Simulation summary

When PbF2 (Fm-3m) is calculated with r2SCAN shifted to the HSE06 gap, the onset of direct absorption at 10 per μm is 6.00 eV, the direct absorption at 589 nm is 0.00 per μm and the efficiency of an ideal solar cell 0.5 μm thick by direct absorption is 0.0 %. We ran r2SCAN on Y₆CuSe₅ (C2/m) and found that its mean Bader charge (Y) is 1.70 e, its mean Bader charge (Cu) is -2.39 e and its mean Bader charge (Se) is -1.57 e. We ran r2SCAN+U on KMnGa₂(PO₄)₃·2H₂O (C2/c) and found that its magnetisation is 0.20 T. We ran r2SCAN on ordered Cs₀.₅Rb₀.₅ReO₄ (R3̄m) and found that its r2SCAN gap without the coupling is 4.89 eV. When C₁₁H₁₂N₄O₈Zn₂ (P1̄) is calculated with r2SCAN+rVV10, the electron mass (along [1−10]) is 8.8 m_e. We ran r2SCAN on V5RhPt4 (P4/mmm) and found that its electrons per atom (filled shells, V 3d) is 3.9, its band centre from the Fermi level (filled shells, V 3d) is -1.86 eV, its electrons per atom (filled shells, Rh 4d) is 8.2, its band centre from the Fermi level (filled shells, Rh 4d) is -3.19 eV, its electrons per atom (filled shells, Pt 5d) is 8.8 and its band centre from the Fermi level (filled shells, Pt 5d) is -4.34 eV. We ran r2SCAN on SrLa₅Mg₄ (P4/mmm) and found that its computed band gap is 0.00 eV. When Au₂CuIn (Pmmn) is calculated with r2SCAN, the shear modulus is 16.2 GPa, the Young's modulus is 46.4 GPa, the Poisson ratio is 0.44, the density is 14 g/cm³, the hydrostatic bulk modulus is 118 GPa and the universal anisotropy index is 3.2. We ran r2SCAN+rVV10 on C₂₂H₃₂CdN₁₂O₁₀ (P1̄) and found that its energy above hull is 178 meV/atom, its cohesive energy is 4.67 eV/atom and its density is 1.80 g/cm³. We ran r2SCAN+rVV10 on RbMgZnCl5 (C2/c) and found that its quadrupole coupling size (Mg) is 7.92 MHz, its highest NQR line (Mg) is 2.23 MHz, its field gradient Vzz (Zn) is -1.19 ×10²¹ V/m², its field gradient's asymmetry (Zn) is 0.64, its quadrupole coupling size (Zn) is 3.51 MHz and its highest NQR line (Zn) is 0.987 MHz. When Sc₂Hf₅Zr₄ (C2/m) is calculated with r2SCAN, the field gradient Vzz (Sc) is 0.61 ×10²¹ V/m², the field gradient's asymmetry (Sc) is 0.52, the quadrupole coupling size (Sc) is 3.23 MHz and the highest NQR line (Sc) is 0.672 MHz. We ran r2SCAN on CaPd₆Ga₁₂ (R3̄m) and found that its permittivity at 633 nm (ε1) is -7.7 and its permittivity at 633 nm (ε2) is 32. Experiment gives NiSbS (P213) a volume of 17.41 Å³/atom (diffraction). We ran r2SCAN on NiSbS (P2₁/c) and found that its volume is 18.1 Å³/atom. We ran r2SCAN on NiAgBi₂ (P3̄m1) and found that its plasma frequency is 5.37 eV, its rms Fermi velocity is 8.28 ×10⁵ m/s, its resistivity times mean free path is 14.6 ×10⁻¹⁶ Ω m², its lowest plasma frequency is 3.88 eV, its highest plasma frequency is 5.98 eV and its resistivity times mean free path along best axis is 12.0 ×10⁻¹⁶ Ω m². We ran r2SCAN+rVV10 on C5H9NO6P2S (P-1) and found that its field gradient Vzz (N) is 2.93 ×10²¹ V/m², its field gradient's asymmetry (N) is 0.28, its quadrupole coupling size (N) is 1.45 MHz, its highest NQR line (N) is 1.19 MHz, its field gradient Vzz (S) is 15.9 ×10²¹ V/m² and its field gradient's asymmetry (S) is 0.25. When Ag₂CdGeTe₄ (I4̄) is calculated with r2SCAN+rVV10, the elastic constant (C16) is -0.2 GPa. We ran r2SCAN on La₂Pd₄Pt₂Ge (I4/mmm) and found that its nearest neighbours (Pt–Ge) is 2.42 Å, its nearest neighbours (Pd–Ge) is 2.46 Å and its nearest neighbours (La–Pt) is 3.13 Å. We ran r2SCAN+U+rVV10 shifted to the HSE06 gap on CsMnGe2Br8 (P-1) and found that its refractive index at long wavelengths is 2.25, its electronic permittivity is 5.04, its refractive index at 589 nm is 1.92, its birefringence at long wavelengths is 0.308, its birefringence at 589 nm is 0.238 and its onset of direct absorption at 1 per μm is 1.13 eV. When Sr₂Au₂BiSb (P6̄m2) is calculated with HSE06, the computed band gap is 0.00 eV. We ran r2SCAN on Hf₃Ti₃Sn (P6₃/m) and found that its mean Bader charge (Hf) is -0.07 e, its mean Bader charge (Ti) is 0.60 e and its mean Bader charge (Sn) is -1.59 e. When C10H4Br4N2 (P-1) is calculated with r2SCAN+rVV10, the computed least direct gap slope with log volume is 1.69 eV and the hydrostatic bulk modulus is 9.6 GPa. When LaPd5P (P4/mmm) is calculated with r2SCAN, the electrons per atom (filled shells, La 5d) is 2.2, the band centre from the Fermi level (filled shells, La 5d) is -3.39 eV, the electrons per atom (filled shells, La 4f) is 0.2, the band centre from the Fermi level (filled shells, La 4f) is -3.04 eV, the electrons per atom (filled shells, Pd 4d) is 9.2 and the band centre from the Fermi level (filled shells, Pd 4d) is -3.42 eV. When LiNiO₂ (P2₁/c) is calculated with r2SCAN+U, the electron mass (along b) is 3.6 m_e, the electron mass (at 14° from c) is 3.9 m_e and the electron mass (at 14° from the normal to the bc plane) is 5.5 m_e. We ran r2SCAN on Rh₅Zn (C2/m) and found that its field gradient Vzz (Zn) is -0.42 ×10²¹ V/m², its field gradient's asymmetry (Zn) is 0.12, its quadrupole coupling size (Zn) is 1.25 MHz and its highest NQR line (Zn) is 0.374 MHz.